Simulation summary

Crystal; Space group; Method; Result; observed
BaHTe; R3m; HSE06 hybrid DFT; "theoretical minimum direct energy gap 3.07 eV; theoretical band gap with SOC 2.63 eV; theoretical minimum direct band gap with spin-orbit coupling 2.89 eV"; -
Al2O8ScSr3; C2/c; r2SCAN meta-GGA; theoretical minimum direct energy gap 1.13 eV; -
FeNpO6Ra2; I4/mmm; HSE06 hybrid DFT; theoretical minimum direct energy gap 2.50 eV; -
Pb2SCl2; P-3m1; HSE06 hybrid DFT; "theoretical minimum direct energy gap 2.33 eV; theoretical band gap with SOC 1.84 eV; theoretical minimum direct band gap with spin-orbit coupling 1.84 eV"; -
C16H10CoN12; C2/m; HSE06 hybrid DFT; theoretical minimum direct energy gap 3.92 eV; -
HgLiNpO5; C2/c; HSE06 hybrid DFT; "theoretical minimum direct energy gap 2.67 eV; theoretical band gap with SOC 2.28 eV; theoretical minimum direct band gap with spin-orbit coupling 2.28 eV"; -
Fr3AmSb2O6; P-3m1; HSE06 hybrid DFT; theoretical minimum direct energy gap 3.06 eV; -
BiInS2Se; P2_1/m; HSE06 hybrid DFT; "theoretical minimum direct energy gap 2.22 eV; theoretical band gap with SOC 1.82 eV; theoretical minimum direct band gap with spin-orbit coupling 2.03 eV"; -
Ca(NH3)(H5BN)2; P21/c; r2SCAN+rVV10; theoretical minimum direct energy gap 5.09 eV; -
B6Ba2CaO12; R-3c; HSE06 hybrid DFT; "theoretical minimum direct energy gap 6.91 eV; theoretical band gap with SOC 6.77 eV"; B6Ba2CaO12 (R-3): optical gap 6.97 eV (single crystal, UV transmission cutoff)
Zn-kapellasite (Cl2Cu3H6O6Zn); -; HSE06 hybrid DFT; theoretical minimum direct energy gap 4.02 eV; -
ordered Cs1.5Na0.5Te; Ibam; r2SCAN+rVV10; "theoretical minimum direct energy gap 2.31 eV; theoretical band gap with SOC 2.14 eV"; -